First-principles data

With DFT (PBEsol), we obtain for gamma titanium monoaluminide an E<sub>form</sub> of -0.41 eV per atom. In experiments on it, the formation enthalpy is -72.7 kJ/mol, or -0.377 eV per atom.
With DFT (PBEsol), we obtain for TiHfNS (space group No. 186) an E<sub>form</sub> of -1.71 eV per atom.
With r2SCAN meta-GGA, we obtain for IrLu (space group No. 194) (+2.4% uniaxial strain along [0001], other dimensions held) a mean nearest-neighbor separation of 2.781 angstrom, a distance from iridium to the closest atom in its first coordination shell of 2.719 angstrom and a longest Ir–neighbour distance in the first coordination sphere of 2.843 angstrom.
Calculations on Ag<sub>2</sub>CsCl<sub>2</sub>I (space group No. 11) with r²SCAN+SOC yield a mean atomic volume of 33.2 A^3/atom.
Calculations on Hf2TaNbGe2 (space group P-4m2) with DFT (PBEsol) yield an electrical resistivity at 300 K of 17.5 micro-ohm cm.
With HSE06 hybrid DFT, we obtain for SnCuIr<sub>2</sub> (space group No. 225) a mean atomic volume of 14.8 A^3/atom.
With PBEsol+DMFT, we obtain for Ru<sub>2</sub>Si (space group No. 225) a highest long-lived on-site d-electron moment in the paramagnetic (PM) phase of 0.187 μB, an instantaneous d-shell moment (maximum over sites) of 1.509 μB and a QP mass enhancement of 1.262.
With HSE06 hybrid DFT, we obtain for Cu2FeBr4 (space group I-42m) a mass density of 4.376 g/cm3, a mean nearest-neighbor separation of 2.472 angstrom, a unit-cell edge length a of 5.779 angstrom, a lattice constant c of 11.42 angstrom and an average Br-site bond length (3 nearest neighbors) of 2.478 angstrom.
With DFT (PBEsol), we obtain for zinc telluride (ZnTe) (space group No. 216) (-1.5% biaxial strain in the (001) plane) a lowest optical-branch frequency at the BZ center (negative for an imaginary mode) of 184.6 cm^-1, a Tr(κ<sub>L</sub>)/3 at 300 K of 21.75 W/(m·K), a phonon thermal conductivity perpendicular to the c-axis at 300 K of 21.59 W/(m·K), a c-axis lattice thermal conductivity at 300 K of 22.09 W/(m·K) and an isotropic average of the lattice thermal conductivity tensor at 300 K in the absence of isotopic disorder of 22.99 W/(m·K). When unstrained ZnTe (F-43m) is measured, the thermal conductivity is 0.18 W/(cm K), or 18 W/(m K) (300 K, lattice part). When unstrained ZnTe (cubic, F-43m) is measured, the thermal conductivity is 0.18 W/(cm K) (300 K).
With r²SCAN+rVV10, we obtain for Al<sub>3</sub>MnTiHf<sub>2</sub> (space group No. 183) (+2% uniaxial strain along [11-20], other dimensions held) (remark: doubtful) a net spin moment of 0.31 μB per atom.
Calculations on Ti3C (space group Immm) with SCAN+rVV10 yield a density of states N(E) averaged over approximately E<sub>F</sub> ± 0.2 eV of 0.872 states/eV per atom and an average v<sub>F</sub> of 2.477 10⁵ m/s.
With MACE-MPA-0 (machine-learned potential), we obtain for SnTl<sub>2</sub>HgI<sub>4</sub> (space group No. 12) a bulk modulus B<sub>0</sub> of 9 GPa.
Calculations on Zr3Mg (space group Pmmm) with HSE06 hybrid DFT yield an E<sub>form</sub> of 0.07 eV per atom.
With r2SCAN meta-GGA, we obtain for Hf<sub>2</sub>AlCuO<sub>6</sub> (space group No. 146) (at 8 GPa) a mean atomic volume of 10.5 A^3/atom.
With DFT (PBEsol), we obtain for Ru<sub>2</sub>Ti<sub>2</sub>C<sub>3</sub>N (space group No. 65) an E<sub>form</sub> of -0.21 eV per atom.
With r2SCAN meta-GGA, we obtain for W<sub>5</sub>Ta (space group No. 65) an E<sub>form</sub> of -0.07 eV per atom.
With vdW-DF, we obtain for HgZn<sub>2</sub>Mg<sub>3</sub>S<sub>6</sub> (space group No. 156) (remark: doubtful: it includes the strain energy of another functional's geometry) an E<sub>form</sub> of -1.20 eV per atom.
With r2SCAN meta-GGA, we obtain for SnSTe (space group No. 12) (-0.8% biaxial strain in the (100) plane) a density of states N(E) averaged over approximately E<sub>F</sub> ± 0.2 eV of 0.167 states/eV per atom.
Calculations on PbSn5Te6 (space group C2/m) with HSE06 hybrid DFT yield a mean atomic volume of 32.5 A^3/atom.
With HSE06+D3, we obtain for antimonselite (diantimony triselenide) (-2% biaxial strain in the (010) plane) a calculated bandgap of 1.31 eV. Measurements on unstrained Sb2Se3 (orthorhombic, Pnma) find a band gap of 1.2 eV (0 K, approximate).
Calculations on InAl4SbP4 (space group Cm) with r2SCAN meta-GGA yield an avg. distance from Sb to its 4 NNs of 2.621 angstrom and an avg. distance from P to its 4 NNs of 2.432 angstrom.
Calculations on RhIrNb<sub>2</sub> (space group No. 123) with HSE06 hybrid DFT yield a density of states N(E) averaged over approximately E<sub>F</sub> ± 0.2 eV of 0.680 states/eV per atom and an average v<sub>F</sub> of 6.045 10⁵ m/s.
Calculations on ZnRh<sub>2</sub>Ti (space group No. 123) with MS-PBEl yield a mean atomic volume of 14.0 A^3/atom.
Calculations on AsCl<sub>2</sub>Br (space group No. 1) with DFT-LDA yield a lowest optical-branch frequency at the BZ center (negative for an imaginary mode) of 55.79 cm^-1.
Calculations on SiSe2 (space group I-42d) (+3.6% biaxial strain in the (001) plane) with DFT (PBEsol) yield a calculated E<sub>g</sub> (direct) of 2.535 eV.
With r2SCAN meta-GGA, we obtain for Mg3HgO4 (space group P-43m) an E<sub>form</sub> of -2.22 eV per atom.
With HSE06 hybrid DFT, we obtain for SnZr<sub>2</sub> (space group No. 139) a lowest optical-branch frequency at the BZ center (negative for an imaginary mode) of 153.1 cm^-1.
With r2SCAN meta-GGA, we obtain for Y<sub>2</sub>KF<sub>7</sub> (space group No. 65) (on the lattice of KSc2F7) (remark: without LO-TO splitting) a highest-frequency Γ mode without LO–TO splitting of 660 cm^-1.
Calculations on MoZr<sub>5</sub>C<sub>2</sub>N<sub>4</sub> (space group No. 187) with DFT-LDA (remark: doubtful: it includes the strain energy of another functional's geometry) yield an E<sub>form</sub> of -1.38 eV per atom.
Calculations on BiPbPtO<sub>6</sub> (space group No. 149) (+1.2% biaxial strain in the (0001) plane) with vdW-DF3-opt2 yield a density of states N(E) averaged over approximately E<sub>F</sub> ± 0.2 eV of 0.374 states/eV per atom, an energy relative to the unstrained structure of 2.382 meV atom⁻¹ and a mean in-plane normal stress in the tension-positive convention of 2.332 GPa.
With r2SCAN meta-GGA, we obtain for Y4AsP2Se (space group P2/m) (-1.5% biaxial strain in the (001) plane) a unit-cell edge length a of 6.908 angstrom, a b lattice parameter of 3.988 angstrom, a lattice constant c of 7.095 angstrom, a mass density of 5.131 g/cm3, a mean nearest-neighbor separation of 2.816 angstrom and a distance from selenium to the closest atom in its first coordination shell of 2.907 angstrom.
With DFT-LDA, we obtain for Bi<sub>4</sub>Sb<sub>2</sub>S<sub>3</sub> (space group No. 164) (+1.5% biaxial strain in the (0001) plane) a mean atomic volume of 27.1 A^3/atom.